First-principles data

Li2AgIn (F-43m) by PBEsol => density of electronic states g(E) within roughly 0.2 eV on either side of the Fermi level 0.319 states/eV per atom, average vF 10.38 10⁵ m/s, Hill shear modulus 21.44 GPa, Young's modulus (Voigt–Reuss–Hill average) 56.46 GPa, elastic modulus C11 61.55 GPa, elastic modulus C12 46.14 GPa
Ba2ZrTiO6 (Fm-3m) by r²SCAN (remark: without LO-TO splitting) => highest phonon wavenumber at q = 0 (without LO–TO splitting) 780 cm^-1
KS2VO7 (P1) by PBE+U => cell volume per atom 15.0 Å³ per atom
CrSe2 (P63/mmc), -1% biaxial strain in the (0001) plane by rev-vdW-DF2 => cell volume per atom 18.5 Å³ per atom
TaWMo (Fmm2), under uniaxial strain of +1.5% in the [100] direction by PBE => density of electronic states g(E) within roughly 0.2 eV on either side of the Fermi level 0.497 states/eV per atom, average vF 7.280 10⁵ m/s, elastic strain energy 3.732 meV/atom, stress along the uniaxial loading direction (positive for tension) 4.784 GPa
Mg2ZnO3 (P-3m1), uniaxial strain ∥ [0001]: +3%, transverse dimensions constant by PBE => effective mass of electrons 0.29 m₀
SiO2 (C2221), +3% uniaxial strain along [001] by WC (remark: doubtful: this method may have relaxed the cell to another structure than the given one) => elastic strain energy 1.721 meV/atom, stress along the uniaxial loading direction (positive for tension) 2.098 GPa
alpha-GaN, -0.75% biaxial strain parallel to (0001) by GW (G₀W₀@PBE) => calculated VBM–CBM gap 2.88 eV [experiment: unstrained GaN (wurtzite, P63mc): band gap 3.44 eV (300 K)]
hcp Ag (P63/mmc), under uniaxial strain of -0.5% in the [0001] direction by PET-OMAD-S (machine-learned potential) => cell volume per atom 16.6 Å³ per atom [experiment: unstrained Ag (P63/mmc): volume 17.81 Å³/atom (diffraction)]
K2PtCl6-type Rb2TiCl6 by r²SCAN => cell volume per atom 27.6 Å³ per atom [experiment: volume 27.13 Å³/atom (diffraction)]
CoZrNi2Si4 (Pm) by SevenNet-l3i5 (machine-learned potential) (remark: doubtful: it relaxed to a cell whose proportions differ from the given one's by over 8%) => bulk modulus 155 GPa
BeAl (P-6m2), at 6 GPa by LDA => relative change in volume ΔV/V0 -5.322 %
GeSiO4 (P21) by PBE => effective mass of electrons 0.64 m₀
Co2GaAl (P4/mmm), +1% biaxial strain parallel to (110) by PET-MAD-S 1.6 (machine-learned potential) (remark: without LO-TO splitting) => highest phonon wavenumber at q = 0 (without LO–TO splitting) 376 cm^-1
Pb3HfTi2O9 (Cmmm) by MACE-MPA-0 (machine-learned potential) (remark: without LO-TO splitting) => highest phonon wavenumber at q = 0 (without LO–TO splitting) 797 cm^-1
Sc3GaN4 (R-3m), under uniaxial strain of +1.5% in the [11-20] direction by PET-OMat-S+D3(BJ) (machine-learned potential) => elastic strain energy 2.332 meV/atom, stress along the uniaxial loading direction (positive for tension) 4.546 GPa
HfGeO4 (P-4m2), at 3 GPa by PBE => calculated smallest direct gap 1.073 eV
2H-SiC (P63mc), uniaxial strain ∥ [11-20]: -1.5%, transverse dimensions constant by PBEsol => average nearest-neighbor distance 1.871 angstrom, shortest bond length from C to its first coordination sphere 1.871 angstrom, maximum distance from C to its first-shell neighbors 1.893 angstrom
SrCaCo2O4 (I4/mmm), +0.75% biaxial strain in the (110) plane by rigid-ion Morse (force field) (remark: doubtful: it relaxed to a cell whose proportions differ from the given one's by over 8%) => cell volume per atom 13.3 Å³ per atom
MnBi2Se2Te2 (R3m), +1% biaxial strain parallel to (0001) by PBE+D3(BJ) => relative change in the (0001) interplanar spacing -1.067 %
Ag3Sn (Pm-3m) by PBEsol => elastic modulus C44 33.26 GPa, Poisson's ratio (Voigt–Reuss–Hill average) 0.379, longitudinal sound speed in the polycrystalline material 3.675 km s⁻¹, polycrystalline shear wave velocity 1.620 km s⁻¹, Debye temperature from elastic constants 207.2 K
ScInAlN3 (Cm), -3.6% biaxial strain parallel to (001) by PET-OMAD-S (machine-learned potential) => cell volume per atom 12.7 Å³ per atom
InSbO4 (P3121) by PBEsol => cell volume per atom 16.6 Å³ per atom
BaPd2Bi2 (P4/mmm) by PBEsol => lowest ω_opt(Γ) (< 0 if imaginary) 13.75 cm^-1
Pt3Ag3SnSb (Pmm2) by SevenNet-l3i5 (machine-learned potential) (remark: without LO-TO splitting) => highest phonon wavenumber at q = 0 (without LO–TO splitting) 168 cm^-1
sulvanite Cu3NbS4 (P-43m), under uniaxial strain of -1% in the [001] direction by PBEsol => cell volume per atom 19.9 Å³ per atom [experiment: unstrained Cu3NbS4 (P-43m): volume 20.80 Å³/atom (294 K, diffraction)]
Ag2Cu2Al (Immm), +2.4% biaxial strain in the (100) plane by LDA => density of electronic states g(E) within roughly 0.2 eV on either side of the Fermi level 0.265 states/eV per atom
ζ′-Au5Sn, +1.5% biaxial strain in (0001), no Poisson relaxation by r²SCAN (remark: doubtful: the k-mesh, or the interpolation on it, may be too coarse) => elastic strain energy 6.822 meV/atom, mean in-plane stress (negative in compression) 3.734 GPa
Ta2VC3 (Immm) by r2SCAN+rVV10 => density of electronic states g(E) within roughly 0.2 eV on either side of the Fermi level 0.421 states/eV per atom
TaV2NbSi4 (Pmmm), at 8 GPa by PBEsol => cell volume per atom 13.5 Å³ per atom
Ag3Cu3AlSn (Pm) by MACE-MPA-0 (machine-learned potential) => Hill shear modulus 21.86 GPa, Young's modulus (Voigt–Reuss–Hill average) 60.66 GPa, Poisson's ratio (Voigt–Reuss–Hill average) 0.388, longitudinal sound speed in the polycrystalline material 3.730 km s⁻¹, polycrystalline shear wave velocity 1.599 km s⁻¹, Debye temperature from elastic constants 213.4 K
MoSSe (P-6m2), -2.4% biaxial strain in the (0001) plane, other dimensions held by PBE+D3(BJ) (remark: doubtful) => mean high-frequency relative permittivity 14.07